DFT results

| Formula | Space group | Case | expt. | Functional | Remark | Result |
|---|---|---|---|---|---|---|
| Co3Ni3Cu | P63/m | (0001) surface, 10.0 Å film | - | PBEsol | - | surface energy 2.29 J/m2 |
| TaNbWMo | P4mm | - | - | PBEsol | - | elastic Debye temperature 327.8 K |
| Y4ZnGa3 | Imm2 | (010) surface, 8.6 Å film | - | MACE-MPA-0 (machine-learned potential) | - | surface energy 1.19 J/m2 |
| β-PtO2 | Pnnm | (100) surface, 13.4 Å film | PtO2 (P-3m1): band gap = 1.3 eV (film, optical) | HSE06 | - | calculated band gap 0.15 eV |
| V₃Au₂ | I4/mmm | - | - | LDA | doubtful: it includes the strain energy of another functional's geometry | formation energy -0.09 eV/atom |
| CuC₄N₂H₄Cl₂ | C2/m | nanosheet, 3 layers | - | r2SCAN+D3(BJ) | - | net magnetic moment 0.08 μB/atom |
| Rb2Na2ThO4 | C2/m | Ba substituting for Na, 1 in 6 | - | HSE06 | doubtful: it includes the strain energy of another functional's geometry | substitution energy -0.25 eV |
| Fr2ScInCl6 | Fm-3m | (110) surface, 11.6 Å film | - | HSE06 | - | surface energy 0.12 J/m2 |